When CuBr-IV (space group P4/nmm) is calculated with r2SCAN+D3(BJ), the volume per atom is 21 Å³/atom. In the lab, CuBr (F-43m) shows a volume of 23.09 Å³/atom (diffraction).

We ran DFT-PBEsol on orthorhombic MoReS2Te2 (space group Imm2) and found that its volume per atom is 21 Å³/atom.

When LaPdSn (space group F-43m) is calculated with DFT (LDA), the volume per atom is 25 Å³/atom.

We ran DFT-PBEsol on orthorhombic intermetallic Ag3Cu3Sn2 (space group Pmm2) (-2% equibiaxial strain in (001)) and found that its volume per atom is 16 Å³/atom.

We ran MACE-MPA-0 (machine-learned potential) on Ru3NiCuAl3 (space group Amm2) (+0.5% biaxial strain in the (001) plane) and found that its volume per atom is 13 Å³/atom.

We ran DFT (LDA) on SiSn (space group I-4m2) (at 4 GPa) and found that its volume per atom is 20 Å³/atom.

We ran PET-OMat-S (machine-learned potential) on Pb7SeTe6 (space group C2/m) (+1.6% biaxial strain in the (001) plane) and found that its volume per atom is 35 Å³/atom.

When AlGaO3 (space group R32) is calculated with DFT (LDA), the volume per atom is 9 Å³/atom.